Calculated properties

HSE06 hybrid DFT gives ZrMg$_6$S$_8$ (space group P$\bar{3}$m1) a theoretical minimum direct energy gap of 2.83 eV, a calculated density of 2.90 g cm⁻³ and an E$_{compound}$ − E$_{competing}$ phases of 50 meV atom⁻¹.

HSE06 hybrid DFT gives Be$_2$SiO$_4$ (space group I$\bar{4}$2d) a theoretical minimum direct energy gap of 8.11 eV. Experimentally, Be2SiO4 (R-3) has a band gap of 8.5 eV (single crystal, 300 K, estimate from VUV reflection and luminescence excitation spectra).

HSEsol predicts that AlGaOs (space group P3$_1$12) has a theoretical minimum direct energy gap of 1.18 eV, a theoretical energy gap including spin-orbit interaction of 0.81 eV, a calculated density of 11.66 g cm⁻³ and an E$_{compound}$ − E$_{competing}$ phases of 18 meV atom⁻¹.

HSE06 hybrid DFT gives SrHfO3 (space group Pnma) a theoretical minimum direct energy gap of 5.86 eV. As measured, SrHfO3 (Pnma) has a band gap of 6.1 eV (film, spectroscopic ellipsometry).

HSE06 hybrid DFT gives V$_3$Cd$_3$Na$_4$O$_{12}$Cl (space group P$\bar{4}$3n) a theoretical minimum direct energy gap of 5.00 eV.

HSE06 hybrid DFT predicts that Al$_2$BeSiO$_6$ (space group P$\bar{1}$) has a theoretical minimum direct energy gap of 7.36 eV.

HSE06 hybrid DFT gives NbTiSrTl$_5$Se$_8$ (space group P2$_1$) a theoretical minimum direct energy gap of 2.37 eV and a theoretical energy gap including spin-orbit interaction of 2.25 eV.

HSE06 hybrid DFT gives Ni2Te3O8 (space group C2/c) a theoretical minimum direct energy gap of 4.40 eV.

HSE06 hybrid DFT predicts that ZnLaGeH (space group P3m1) has a theoretical minimum direct energy gap of 1.38 eV, a calculated density of 6.61 g cm⁻³ and an E$_{compound}$ − E$_{competing}$ phases of -77 meV atom⁻¹.

HSE06+D3 gives ZnPtW2S8 (space group P42/mcm) a theoretical minimum direct energy gap of 1.90 eV, a theoretical energy gap including spin-orbit interaction of 1.74 eV, a calculated density of 5.09 g cm⁻³ and an E$_{compound}$ − E$_{competing}$ phases of 330 meV atom⁻¹.

HSE06 hybrid DFT predicts that Cs3AuSi4 (space group Pmmn) has a theoretical minimum direct energy gap of 1.46 eV, a theoretical energy gap including spin-orbit interaction of 1.23 eV, a calculated density of 4.11 g cm⁻³ and an E$_{compound}$ − E$_{competing}$ phases of -33 meV atom⁻¹.

r²SCANh predicts that CdK2S2SeSnTe (space group Cm) has a theoretical minimum direct energy gap of 2.88 eV, a theoretical energy gap including spin-orbit interaction of 2.81 eV, a calculated density of 4.12 g cm⁻³ and an E$_{compound}$ − E$_{competing}$ phases of 27 meV atom⁻¹.

HSE06 hybrid DFT gives RbTeO3 (space group I4mm) a theoretical minimum direct energy gap of 2.58 eV.

r2SCAN meta-GGA predicts that YSi3O (space group P-3m1) has a theoretical minimum direct energy gap of 1.67 eV.

HSE06 hybrid DFT gives Ir$_2$Si$_3$Te$_3$ (space group R$\bar{3}$) a theoretical minimum direct energy gap of 1.75 eV and a theoretical energy gap including spin-orbit interaction of 1.48 eV.

HSE06 hybrid DFT gives Co$_2$Ba$_3$F$_{12}$ (space group Pn$\bar{3}$m) a theoretical minimum direct energy gap of 5.38 eV and a theoretical energy gap including spin-orbit interaction of 5.34 eV.